Simulation summary

Crystal	Symmetry	System	Theory	Remark	Result	expt.
BiSbAs2	R3m	+1% uniaxial strain along [1-100], other dimensions held	r²SCAN+D3(BJ)	-	lowest optical phonon at the zone centre (negative if imaginary) 44.69 cm⁻¹	-
cubic LiCu2Si	Fm-3m	at p = 10 GPa	LDA	-	lowest optical phonon at the zone centre (negative if imaginary) 173.2 cm⁻¹	-
cubic BaTaO3	Pm-3m	-	GGA-PBEsol	-	volume 13.5 Å³ per atom	-
orthorhombic Na2Pd3O4	Immm	[001] axis strained uniaxially by +2%	HSE06	-	volume 12.4 Å³ per atom	-
cubic Mn3Ru	Pm-3m	-	MN12-SX	doubtful	theoretical band gap 0.00 eV	-
RbBaBi	P4/nmm	-	r²SCAN	-	volume 53.7 Å³ per atom	-
rhombohedral CaZrO3	R-3	-	rigid-ion Morse (force field)	-	elastic constant C44 62.77 GPa; Poisson's ratio (Hill average) 0.312; longitudinal speed of sound in a polycrystal 7.228 km/s; transverse speed of sound in a polycrystal 3.775 km/s; elastic Debye temperature 522.7 K	-
B2 MnPd	Pm-3m	-2.4% biaxial strain in the (001) plane	HSE06	not the ground state	theoretical band gap 0.00 eV	unstrained MnPd (P4/mmm): band gap 0 eV (metallic, no gap)
trigonal MgCd5S3Se3	P3m1	-	PET-MAD-S 1.6+D3(BJ) (machine-learned potential)	-	shear modulus (Hill average) 15.72 GPa; Young's modulus (Hill average) 43.16 GPa; elastic constant C11 78.92 GPa; elastic constant C12 47.47 GPa; elastic constant C13 42.03 GPa; elastic constant C33 85.98 GPa	-
Ta3WCo2	Fmm2	-	EAM (force field)	without LO-TO splitting	highest zone-center phonon 316 cm⁻¹	-
CdI2-type NiO2	-	[1-100] axis strained uniaxially by -0.8%	SevenNet-0+D3(BJ) (machine-learned potential)	without LO-TO splitting	highest zone-center phonon 531 cm⁻¹	-
rhombohedral Ba4N2FI	R-3m	in the unit cell of Ba4N2FBr	r²SCAN	doubtful	mean electronic relative permittivity 5.340; long-wavelength refractive index (mean over directions) 2.311	-
TiCo2In	Fm-3m	-	GGA-PBEsol	-	volume 13.4 Å³ per atom	-
rhombohedral Zn5Se4Te	R3m	-	PET-OMAD-S (machine-learned potential)	-	bulk modulus 58 GPa	-
Ga4NP2Sb	Pmm2	-	LDA	-	density of states within about 0.2 eV of the Fermi level 0.161 states/eV per atom	-
hexagonal SnGe	P63mc	-	LDA	-	volume 27.2 Å³ per atom	-
B-Ta2O5	C2/c	biaxial ε∥ = -1.5%, (001) plane	r²SCAN	-	theoretical smallest direct gap 3.967 eV	unstrained Ta2O5 (Amm2): band gap 4.0 eV (powder, diffuse reflectance)
MgCu2SiS4	Pmn21	+1% biaxial strain in the (001) plane	GGA-PBEsol	-	lowest optical phonon at the zone centre (negative if imaginary) 58.23 cm⁻¹; mean electronic relative permittivity 6.880; long-wavelength refractive index (mean over directions) 2.623	-
orthorhombic K2NaLiTeSe	I212121	-	Hartree-Fock	-	volume 33.0 Å³ per atom	-
trigonal BaAl2SnO6	P-3m1	-	r²SCAN+rVV10	-	hole mass (harmonic mean over directions) 2.913 m_e	-
hexagonal Ti4GaSiC2	P-6m2	-	GGA-PBEsol	-	bulk modulus 163 GPa	-
tetragonal ZrTiNi2Ge4	P4mm	-	HISS	without LO-TO splitting	highest zone-center phonon 282 cm⁻¹	-
Sc2MoB6	P6/mmm	-	GGA-PBEsol	-	phonon-limited resistivity at 300 K 12.2 μΩ cm	-
Ti2NbAu	P4/mmm	-	TM	-	volume 16.8 Å³ per atom	-
YWN3	Pm	+2.4% biaxial strain in the (001) plane	HSE06	-	theoretical band gap 1.77 eV	-
AlB2P3	P3m1	-	AFQMC	-	cohesive energy 4.681 eV/atom	-
Mg2LaTaO6	R-3	-	GGA-PBEsol	-	formation energy -2.94 eV per atom	-
tetragonal MgCdGe2P4	I-4	-	GGA-PBEsol	without LO-TO splitting	highest zone-center phonon 380 cm⁻¹	-
tetragonal CsF2	I4/mmm	strained +3.6% in shear between [110] and [001]	r²SCAN	-	lowest optical phonon at the zone centre (negative if imaginary) 118.7 cm⁻¹	-
trigonal Ti2S	P-3m1	-	r²SCAN	-	volume 16.2 Å³ per atom	Ti2S (Pnnm): volume 14.72 Å³/atom (diffraction)
luzonite-type In3GaAs4	P-43m	-	PET-MAD-S 1.6 (machine-learned potential)	-	mean lattice thermal conductivity at 300 K 16.00 W/(m K); mean lattice thermal conductivity at 300 K with a single isotope of each element 16.04 W/(m K)	Ga0.25In0.75As (alloy, F-43m): thermal conductivity 0.08 W/(cm K) (polycrystal, 300 K)
rhombohedral Cs2SnTeO6	R3	-	HSE06+BSE	-	binding energy of the lowest direct exciton 0.920 eV; refractive index at 589 nm with excitons 1.894	-